Simulation summary

formula  space group  system  method  remark  result  experimental value
IrSbTe  Pca21  -  PET-MAD-S 1.6 (machine-learned potential)  -  volume 22.5 Å³/atom  -
trigonal AlInP2  P3m1  -1.5% uniaxial strain along [0001]  r2SCAN meta-GGA  -  lattice constant a 4.020 Å; lattice constant c 6.510 Å; density 3.713 g/cm³; mean distance to the nearest neighbour 2.405 Å; shortest distance from P to its first shell of neighbours 2.348 Å; longest distance from P to its first shell of neighbours 2.540 Å  -
trigonal Ga2AgAu2  P-3m1  -  DFT-LDA  -  energy of formation -0.16 eV/atom  -
monoclinic Al2NiS4  C2/m  -  BEEF-vdW  -  computed band gap 0.40 eV  -
antiperovskite InLa3N  -  -  DFT (PBEsol)  -  volume 26.0 Å³/atom  volume = 26.96 Å³/atom (diffraction)
Y2BiO2  I4/mmm  +2.4% biaxial strain in the (100) plane, other dimensions held  HSE06 hybrid DFT  -  computed band gap 0.00 eV  unstrained Y2BiO2 (I4/mmm): band gap = 0 eV (a metal, no gap)
trigonal BiSCl  P3m1  -  rev-vdW-DF2  -  energy of formation -0.77 eV/atom  BiSCl (Pnma): formation enthalpy = -208 kJ/mol (give or take 0.023, at 298 K, from decomposition pressures)
rhombohedral AgNaF6  R-3  +2% uniaxial strain along [1-100], other dimensions held  r2SCAN meta-GGA  without LO-TO splitting  top optical phonon 635 cm-1  -
MnCoNi4  Pmm2  at 5 GPa  r2SCAN meta-GGA  -  net moment 1.37 μB/atom  -
rhombohedral Cd4MgTe5  R3m  +2.25% uniaxial strain along [1-100], other dimensions held  HSE06 hybrid DFT  -  computed smallest direct gap 1.602 eV; energy relative to the unstrained cell 3.376 meV/atom; uniaxial stress, positive in tension 1.357 GPa  -
SnPbSeTe  P4/nmm  -  TM  doubtful: it includes the strain energy of another functional's geometry  energy of formation -0.42 eV/atom  -
tetragonal PbLiCa  I4/mmm  -  PET-OMAD-S (machine-learned potential)  -  elastic constant C44 14.23 GPa; Poisson's ratio (Hill average) 0.294; longitudinal speed of sound in a polycrystal 2.988 km/s; transverse speed of sound in a polycrystal 1.615 km/s; elastic Debye temperature 180.6 K  -
rhombohedral AgPt3PdSr  R3m  -  r²SCAN+SOC  -  energy of formation -0.47 eV/atom  -
monoclinic LiO  C2/m  -  DFT (PBEsol)  -  shortest distance from Li to its first shell of neighbours 1.955 Å; longest distance from Li to its first shell of neighbours 2.049 Å  -
Mg2HgSn  Fm-3m  -  vdW-DF2  -  volume 25.2 Å³/atom  -
tetragonal RuTi2Mg3  P4/mmm  -  r2SCAN meta-GGA  -  resistivity times mean free path, ρλ (along c) 31.96 10⁻¹⁶ Ω m²  -
Mg4Cd3O7  I4/mmm  -  OFR2  -  computed band gap 0.40 eV  -
rhombohedral AgNi2Ru  R-3m  -  HSE06 hybrid DFT  -  volume 13.0 Å³/atom  -
trigonal GeSi4C5  P3m1  -  HSE06+BSE  -  refractive index at 589 nm with excitons 2.680  -
Pd4GeSi  P4/mmm  -  DFT (PBEsol)  -  volume 15.6 Å³/atom  -
rhombohedral AlGa2ScN4  R-3m  -  PET-MAD-S 1.6 (machine-learned potential)  -  shear modulus (Hill average) 137.8 GPa; Young's modulus (Hill average) 348.9 GPa; elastic constant C11 494.5 GPa; elastic constant C12 156.8 GPa; elastic constant C13 97.31 GPa; elastic constant C33 545.2 GPa  -
BaZnTiSe4  P4/nbm  -  r²SCAN+SOC  -  volume 29.8 Å³/atom  -
tetragonal CsIF  I4/mmm  -  DFT (PBEsol)  -  energy of formation -1.91 eV/atom  -
NbRu2Al  Fm-3m  +1.5% biaxial strain in the (001) plane  r2SCAN meta-GGA  -  volume 14.9 Å³/atom  unstrained NbRu2Al (Fm-3m): volume = 14.43 Å³/atom (diffraction)